{"compound": "Pb2CaSb2", "space_group": "P-3m1, No. 164", "method": "PBEsol", "modulus of rigidity (Hill average) [GPa]": 5.34, "Hill Young's modulus EH [GPa]": 15.30, "single-crystal elastic constant C11 [GPa]": 47.25, "single-crystal elastic constant C12 [GPa]": 44.06, "single-crystal elastic constant C13 [GPa]": 28.16, "single-crystal elastic constant C33 [GPa]": 48.59}
{"compound": "Al2NP", "space_group": "P-4m2", "system": "on the lattice of Ga2NP", "method": "LDA", "modulus of rigidity (Hill average) [GPa]": 67.47, "Hill Young's modulus EH [GPa]": 167.4, "single-crystal elastic constant C11 [GPa]": 216.5, "single-crystal elastic constant C12 [GPa]": 42.97, "single-crystal elastic constant C13 [GPa]": 78.99}
{"compound": "La2ReO5", "space_group": "P4/n", "method": "MACE-MPA-0 (machine-learned potential)", "modulus of rigidity (Hill average) [GPa]": 51.25, "Hill Young's modulus EH [GPa]": 136.2, "single-crystal elastic constant C11 [GPa]": 213.2, "single-crystal elastic constant C12 [GPa]": 99.49, "single-crystal elastic constant C13 [GPa]": 94.65, "single-crystal elastic constant C33 [GPa]": 188.3}
{"compound": "InScN2", "space_group": "Pmmm, No. 47", "method": "PET-MAD-S 1.6 (machine-learned potential)", "modulus of rigidity (Hill average) [GPa]": 123.3, "Hill Young's modulus EH [GPa]": 306.7, "highest zone-center phonon frequency of the computed cell [cm-1]": 626.3, "total-energy difference E − E(ordered Pmm2) [meV/atom]": -11.28, "Poisson's ratio from the Hill-averaged bulk and shear moduli": 0.243, "longitudinal sound velocity vl (polycrystalline) [km s⁻¹]": 7.455}
{"compound": "wurtzite CdSe", "space_group": "P63mc", "lab value": "shear modulus = 15 GPa (polycrystal, 298 K), Young's modulus = 42 GPa, C11 = 74.9 GPa (single crystal, 298 K), C12 = 46.09 GPa (single crystal, 298 K), C13 = 39.3 GPa (single crystal, 298 K)", "method": "PBE+rVV10L", "modulus of rigidity (Hill average) [GPa]": 13.57, "Hill Young's modulus EH [GPa]": 37.19, "single-crystal elastic constant C11 [GPa]": 67.00, "single-crystal elastic constant C12 [GPa]": 41.35, "single-crystal elastic constant C13 [GPa]": 34.76}
{"compound": "layered LiRhO2", "space_group": "R-3m", "method": "r2SCAN", "modulus of rigidity (Hill average) [GPa]": 57.26, "Hill Young's modulus EH [GPa]": 150.5, "single-crystal elastic constant C11 [GPa]": 274.2, "single-crystal elastic constant C12 [GPa]": 121.9, "single-crystal elastic constant C13 [GPa]": 75.12}
{"compound": "RhRu5NbTa", "space_group": "Pmm2, No. 25", "method": "PET-OMat-S (machine-learned potential)", "modulus of rigidity (Hill average) [GPa]": 114.0, "Hill Young's modulus EH [GPa]": 297.1}
{"compound": "SnGe2S3", "space_group": "Cm", "method": "PET-OMAD-S (machine-learned potential)", "modulus of rigidity (Hill average) [GPa]": 21.95, "Hill Young's modulus EH [GPa]": 55.97, "Poisson's ratio from the Hill-averaged bulk and shear moduli": 0.275, "longitudinal sound velocity vl (polycrystalline) [km s⁻¹]": 3.871, "aggregate shear-wave velocity VS [km s⁻¹]": 2.158, "Debye temperature from elastic constants [K]": 258.7}
{"compound": "InLiSe2", "space_group": "P3m1, No. 156", "method": "PBEsol", "modulus of rigidity (Hill average) [GPa]": 11.49, "Hill Young's modulus EH [GPa]": 30.69, "single-crystal elastic constant C11 [GPa]": 58.57, "single-crystal elastic constant C12 [GPa]": 31.20, "single-crystal elastic constant C13 [GPa]": 16.88, "single-crystal elastic constant C33 [GPa]": 41.47}
{"compound": "wurtzite InP", "space_group": "P63mc, No. 186", "lab value": "InP (F-43m): shear modulus = 34.3 GPa (isotropic average of measured elastic constants), Young's modulus = 89 GPa", "method": "CHGNet 0.3.0 (machine-learned potential)", "modulus of rigidity (Hill average) [GPa]": 11.35, "Hill Young's modulus EH [GPa]": 31.11, "single-crystal elastic constant C11 [GPa]": 54.08, "single-crystal elastic constant C12 [GPa]": 36.14, "single-crystal elastic constant C13 [GPa]": 30.55, "single-crystal elastic constant C33 [GPa]": 56.67}
{"compound": "SiS2", "space_group": "P3221", "method": "LDA", "modulus of rigidity (Hill average) [GPa]": 19.26, "Hill Young's modulus EH [GPa]": 49.91, "single-crystal elastic constant C11 [GPa]": 56.52, "single-crystal elastic constant C12 [GPa]": 33.81, "single-crystal elastic constant C13 [GPa]": 17.18}
{"compound": "rock-salt NaCl", "space_group": "Fm-3m, No. 225", "lab value": "shear modulus = 15 GPa (300 K), Young's modulus = 40 GPa (rock salt), C11 = 48.7 GPa (cubic, single crystal, 298 K), C12 = 12.4 GPa (rock-salt, single crystal, 298 K), C44 = 12.8 GPa (293 K)", "method": "LDA", "modulus of rigidity (Hill average) [GPa]": 17.93, "Hill Young's modulus EH [GPa]": 45.36, "single-crystal elastic constant C11 [GPa]": 70.71, "single-crystal elastic constant C12 [GPa]": 12.82, "single-crystal elastic constant C44 [GPa]": 12.88}